First-principles data

DFT (PBE) predicts that LiCrVF6 in P-31c has an average volume per atom of 11.2 Å³/atom.
r2SCAN+rVV10 gives CuTa2S4 in Pmc21 an average volume per atom of 17.9 Å³/atom.
r2SCAN+rVV10 gives Cs2AuNb2Cl5 in I4/mmm an average volume per atom of 26.5 Å³/atom.
r2SCAN meta-GGA gives LiFe6PtN2 in Immm an average volume per atom of 11.1 Å³/atom.
r2SCAN+rVV10 predicts that PbLuO2F in P21/c has an average volume per atom of 15.9 Å³/atom.
r2SCAN+rVV10 predicts that As in P3m1 has an average volume per atom of 25.1 Å³/atom. Experimentally, As (R-3m) has a volume of 21.52 Å³/atom (299 K, diffraction).
r2SCANh gives Li4Cu2Se3 in Immm an average volume per atom of 16.9 Å³/atom.
r2SCAN+D4 predicts that HAsOBr2 in P-1 has an average volume per atom of 23.8 Å³/atom.